| Formula | Space group | Case | Functional | Result | lab value |
|---|---|---|---|---|---|
| Zn₂SeTe | P4̄m2, tetragonal | - | Stillinger-Weber (force field) | average volume per atom 25.6 Å^3/atom | - |
| zinc-blende BP | F-43m | at 12 GPa | PBE | electron effective mass 0.32 m_0 | BP (zincblende, F-43m) at ambient pressure: electron mass = 0.67 m_e (300 K) |
| AlRu₂Nb | P4/mmm, tetragonal | - | SevenNet-0 (machine-learned potential) | frequency of the lowest Γ-point optical mode (negative values denote imaginary frequencies) 93.87 1/cm | - |
| B3 aluminium antimonide | - | uniaxially strained by -3% along [110] | MACE-MPA-0 (machine-learned potential) | strain energy 5.935 meV per atom; σ_uniaxial (tensile > 0) -2.115 GPa | - |
| Al₂BP₃ | I4̄m2, tetragonal | uniaxially strained by -0.5% along [100] | PBEsol | average volume per atom 17.2 Å^3/atom | - |
| Ag3Sn | P-3m1 | - | optB86b-vdW | DOS near EF (about ±0.2 eV) 0.299 states/eV per atom; mean magnitude of the group velocity on the Fermi surface 11.18 10⁵ m/s | - |
| PdHfSi | F4̄3m, cubic | - | GW (G0W0 from PBEsol) | calculated smallest valence-to-conduction band gap at the same k-point 2.027 eV | - |
| niningerite (magnesium monosulfide) | - | - | PBEsol | polycrystalline Poisson's ratio ν (Hill average) 0.216; longitudinal wave speed cL in a polycrystal 7.504 km/s; isotropic aggregate VS 4.517 km/s; Debye temperature ΘD from the average sound velocity 574.3 K | - |
| GaYScN₃ | P3m1, trigonal | - | PBEsol | average volume per atom 11.6 Å^3/atom | - |
| tetragonal BaO2 | I4/mmm | -1.2% biaxial strain in the (001) plane | PBE | average volume per atom 16.9 Å^3/atom | unstrained BaO2 (I4/mmm): volume = 16.52 Å³/atom (diffraction) |
| sphalerite zinc monoselenide | - | at 0.5 gigapascals | PBEsol | calculated bandgap energy 1.26 eV | ZnSe (F-43m) at ambient pressure: band gap = 2.82 eV |
| W₂Ti | I4/mmm, tetragonal | - | EAM (force field) | G_VRH 113.6 GPa; Young's modulus E in the Hill approximation 290.8 GPa; C11 361.6 GPa; C12 159.6 GPa; C13 161.8 GPa; C33 304.6 GPa | - |